Computed values

We ran Tersoff (force field) on germanium (Ge) (No. 63) and found that its volume is 25.0 Å³/atom. In the lab, Ge (Fd-3m) shows a volume of 22.64 Å³/atom (298 K, diffraction).